With GW (G0W0 from PBEsol), we obtain for H2SeO3 (P1, no. 1) (at 6 GPa) a theoretical VBM–CBM gap of 6.06 eV.
With PBEsol, we obtain for ZrSiH3 (Cmcm, no. 63) a theoretical VBM–CBM gap of 0.00 eV.
Calculations on CaCN2 (R-3m, no. 166) ([0001]–[1-100] shear strain: +3%) with LDA yield a theoretical VBM–CBM gap of 3.52 eV.
Experiment gives MoSSe (P3m1) a band gap of 1.96 eV (film, 1 layer, 13 K, scanning tunnelling spectroscopy). With GW (G0W0 from PBEsol), we obtain for 3R-MoSSe (R3m) a theoretical VBM–CBM gap of 0.96 eV.
As measured, unstrained ZnS (zincblende, F-43m) has a band gap of 3.8 eV (direct). Calculations on ZnS (F-43m, no. 216) (fixed ZnSe cell) with GW (G0W0 from PBEsol) yield a theoretical VBM–CBM gap of 2.56 eV.
With PBEsol+D3, we obtain for ordered In0.5Ga0.5P0.5As0.5 (Pm, no. 6) (ε_biax = -3% in the (100) plane) a theoretical VBM–CBM gap of 0.31 eV.
Calculations on MoSTe (R3m, no. 160) with GW (G0W0 from PBEsol) yield a theoretical VBM–CBM gap of 0.61 eV.
Calculations on calcite-type VBO3 (ε_biax = +2.4% in the (0001) plane) with PBEsol yield a theoretical VBM–CBM gap of 0.00 eV.
With LDA, we obtain for TiMoPt3Co3 (P-4m2, no. 115) a theoretical VBM–CBM gap of 0.00 eV.
With PBE0@PBE, we obtain for a sheet of PbBr2 a theoretical VBM–CBM gap of 4.34 eV.
With r2SCAN+rVV10, we obtain for Cd3Ga2SnO8 (Cm, no. 8) (ε_biax = -1.2% in the (001) plane) a theoretical VBM–CBM gap of 1.08 eV.
When unstrained LiTaO3 (R3c) is measured, the band gap is 4.53 eV (powder, diffuse reflectance). With PBE, we obtain for ferroelectric LiTaO3 (ε_biax = -3% in the (0001) plane) a theoretical VBM–CBM gap of 3.90 eV.
With HSE06, we obtain for ordered AlTe0.25Se0.625S0.125 (Pm, no. 6) (fixed Ga8Te2Se5S cell) a theoretical VBM–CBM gap of 1.42 eV.
Calculations on InAg3Li4S4 (P-43m, no. 215) with HSE06@PBE yield a theoretical VBM–CBM gap of 1.54 eV.
With PBE+D3(BJ), we obtain for BiSbTe3 (R-3m, no. 166) (remark: doubtful: the gap is so narrow that the bands may be crossed or inverted) a theoretical VBM–CBM gap of 0.08 eV.
Measurements on unstrained CdS (F-43m) find a band gap of 2.5 eV. With GW (G0W0 from PBE), we obtain for zinc-blende CdS (F-43m) (+3% biaxial strain in the (111) plane, other dimensions held) a theoretical VBM–CBM gap of 1.53 eV.
With rVV10, we obtain for W3MoTe8 (P-6m2) a theoretical VBM–CBM gap of 0.75 eV.
As measured, Mo0.5W0.5Se2 (monolayer, P63/mmc) has an optical gap of 1.65 eV (monolayer, 12 K, photoluminescence). With vdW-DF-cx, we obtain for WMoSe4 (P-6m2) (+1.2% biaxial strain in the (0001) plane) a theoretical VBM–CBM gap of 0.74 eV.
With HSE06@PBE, we obtain for ordered GaTe0.25Se0.75 (P3m1, no. 156) ([1-100]–[0001] shear strain: +2.25%) a theoretical VBM–CBM gap of 1.07 eV.
When GaS (P63/mmc) is measured, the band gap is 2.5 eV. With HSE06, we obtain for β-GaS (P63/mmc) a theoretical VBM–CBM gap of 2.25 eV.
Calculations on GeSi2O6 (C2, no. 5) (ε_biax = -0.5% in the (001) plane) with HSE06@PBE yield a theoretical VBM–CBM gap of 6.51 eV.
With LAK, we obtain for ordered In0.75Ga0.25Te0.25Se0.75 (Cm, no. 8) (uniaxial strain ε = +2% along [001]) a theoretical VBM–CBM gap of 0.86 eV.
Calculations on Ag5CuSn2 (Pmm2, no. 25) (+1% strain along the [010] axis, no transverse cell relaxation) with r2SCAN+D3(BJ) yield a theoretical VBM–CBM gap of 0.00 eV.
Experimentally, WS2 (2H, P63/mmc) at ambient pressure has a band gap of 1.3 eV (bulk). With PBE0@PBE, we obtain for WS2 (P6_3/mmc, no. 194) (at 3 GPa) a theoretical VBM–CBM gap of 1.90 eV.